DFT results

[optPBE-vdW] tetragonal NiPt3 (#129): magnetic moment = 0.2 μB per atom
[r2SCAN+rVV10] monoclinic KNiSbBr2Cl4 (#5): magnetic moment = 0.2 μB per atom
[PBEsol] tetragonal FePt4Ni4 (#139), -2.4% uniaxial strain parallel to [100]: magnetic moment = 0.8 μB per atom
[r2SCAN] HfFe2Al (Fm-3m) (remark: doubtful: the run may have ended in a false, metastable or unconverged electronic or spin state): magnetic moment = 1.0 μB per atom
[HSEsol] tetragonal CsRbOsCl4Br2 (#119): magnetic moment = 0.2 μB per atom
[PBEsol+SOC] tetragonal Ce2HfN2S2 (#139): magnetic moment = 0.3 μB per atom
[HSE06] tetragonal Ni2MnFe (#123): magnetic moment = 2.0 μB per atom
[LDA] rhombohedral Co2AgCu3Al2 (#160): magnetic moment = 0.1 μB per atom
[optPBE-vdW] Rb2MnBr4 (Fmmm): magnetic moment = 0.0 μB per atom
[PBEsol] hexagonal ScTiCu (#189): magnetic moment = 0.1 μB per atom
[TM] triclinic CoMn2TaO6 (#1): magnetic moment = 0.2 μB per atom
[OFR2] L10 MnGa, +3% uniaxial strain parallel to [110] (remark: not the ground state): magnetic moment = 0.0 μB per atom
[LDA] cubic MgMn2O4 (#227), keeping the MgNi2O4 lattice: magnetic moment = 0.6 μB per atom; vs experimental value: unstrained MgMn2O4 (phase not stated): saturation moment per atom = 0.029 μB (4.2 K, approximate)
[PBEsol] triclinic FeCoCl3I (#1): magnetic moment = 1.2 μB per atom
[LDA] trigonal TiV3Sn2Ge2 (#156): magnetic moment = 0.0 μB per atom
[PBEsol] Cr5Ge3C (P63/mcm): magnetic moment = 0.4 μB per atom
[r2SCAN+D3(BJ)] VSeTe (P-3m1), on the lattice of MoSeTe: magnetic moment = 0.3 μB per atom
[r2SCAN-L] tetragonal Fe5Co2Pd (#119): magnetic moment = 2.1 μB per atom
[LDA] cubic Ta3NbCo8Ga4 (#221), FM state: magnetic moment = 0.3 μB per atom
[AM05] tetragonal SrCaNi2O4 (#139): magnetic moment = 0.2 μB per atom
[revTPSS] rhombohedral CoRhCl6 (#148), P = 3 GPa: magnetic moment = 0.4 μB per atom
[r2SCAN] orthorhombic Gd3Fe3AlGa2 (#38): magnetic moment = 3.0 μB per atom
[LDA] trigonal Fe5Ge (#164), keeping the Fe5Sn lattice: magnetic moment = 1.8 μB per atom
[r2SCAN] tetragonal EuSe2 (#139): magnetic moment = 2.1 μB per atom; vs experimental value: EuSe2 (tetragonal, I4/mcm): saturation moment per atom = 2.333 μB (single crystal, in a saturating field, 2 K, isothermal magnetisation)
[mBEEF] trigonal TiMn2Te6 (#164): magnetic moment = 0.7 μB per atom
[BEEF-vdW] orthorhombic LaFeSe3 (#62), FM state: magnetic moment = 0.7 μB per atom
[LDA] hexagonal VAlO3 (#194), 90° spiral spin structure: magnetic moment = 0.0 μB per atom
[HSE12] tetragonal Cr2NiCu (#123) (remark: doubtful: it relaxed to a cell whose proportions differ from the given one's by over 8%): magnetic moment = 0.0 μB per atom
[r2SCAN-L] trigonal BaFeRhO6 (#149), P = 3 GPa (remark: doubtful): magnetic moment = 0.1 μB per atom
[PBEsol] MnFe2PtPd2 (P2/m) (remark: not the ground state): magnetic moment = 1.8 μB per atom
[LAK] L12 Fe3Pt, +1% (111) biaxial strain: magnetic moment = 2.3 μB per atom; vs experimental value: unstrained Fe3Pt (Cu3Au type, Pm-3m): saturation moment per atom = 2.24 μB (0 K, ordered state)
[HSE06] tetragonal Au4MnTe4 (#121): magnetic moment = 0.5 μB per atom